hexagonal KZnP in P63/mmc, hexagonal
functional: r2SCAN+rVV10
volume: 23.7 Å³ per atom
expt.: volume = 24.48 Å³/atom (diffraction)

trigonal Y2CuGa3 in P3m1, trigonal
functional: r2SCAN
volume: 19.8 Å³ per atom

trigonal AsTeI in P3m1, trigonal
functional: r2SCAN+rVV10
volume: 31.9 Å³ per atom

orthorhombic K2CaAs2 in Immm, orthorhombic
functional: r2SCAN+rVV10
volume: 30.3 Å³ per atom

Zr2PbC MAX phase
functional: r2SCAN
volume: 18.7 Å³ per atom

KTlF2 in R-3m
functional: r2SCAN
volume: 20.1 Å³ per atom

rhombohedral AgBe2AlS4 in R3m, rhombohedral
functional: r2SCAN
volume: 16.5 Å³ per atom

ErTaO4 in I41/a
functional: r2SCAN
volume: 12.0 Å³ per atom
expt.: ErTaO4 (P2/c): volume = 12.17 Å³/atom (diffraction)

hexagonal CuS (cupric sulfide) in P-6m2, hexagonal
functional: r2SCAN+rVV10
volume: 16.6 Å³ per atom
expt.: CuS (P63/mmc): volume = 16.82 Å³/atom (55 K, diffraction)

NaRhF4 in Cmmm
functional: r2SCAN+rVV10
volume: 12.9 Å³ per atom

MgP4 in P21/c
functional: r2SCAN+rVV10
volume: 19.5 Å³ per atom
expt.: volume = 19.46 Å³/atom (diffraction)

BaNiSi3 in I4mm
functional: r2SCAN
volume: 18.5 Å³ per atom

cubic NbRu3B in Pm-3m, cubic
functional: r2SCAN
volume: 13.3 Å³ per atom

orthorhombic Pr3Mg2Au3Pb in Amm2, orthorhombic
functional: r2SCAN
volume: 24.9 Å³ per atom

orthorhombic CaTaN2 in Pmmn, orthorhombic
functional: r2SCAN
volume: 12.0 Å³ per atom

rhombohedral NaCu4As2 in R-3m, rhombohedral
functional: r2SCAN
volume: 16.2 Å³ per atom

hexagonal Sn3NBr3 in P-6, hexagonal
functional: r2SCAN+rVV10
volume: 31.3 Å³ per atom

monoclinic LiCaCl3 in C2/c, monoclinic
functional: r2SCAN
volume: 25.1 Å³ per atom

tetragonal Pt2CdZn in I4/mmm, tetragonal
functional: r2SCAN
volume: 15.7 Å³ per atom
expt.: Pt2CdZn (P4/mmm): volume = 15.22 Å³/atom (diffraction)

cubic Ba2YAsO6 in Fm-3m, cubic
functional: PBEsol
volume: 13.6 Å³ per atom

double perovskite Sr2LaBiO6
functional: r2SCAN
volume: 15.9 Å³ per atom

orthorhombic Sr2NbO3N in Immm, orthorhombic
functional: HSE06
volume: 14.6 Å³ per atom

cubic Bi12TiO20 in I23, cubic
functional: r2SCAN
volume: 16.2 Å³ per atom
expt.: volume = 16.09 Å³/atom (293 K, diffraction)

tetragonal LiScF4 (lithium scandium tetrafluoride) in I4/mcm, tetragonal
functional: r2SCAN
volume: 10.3 Å³ per atom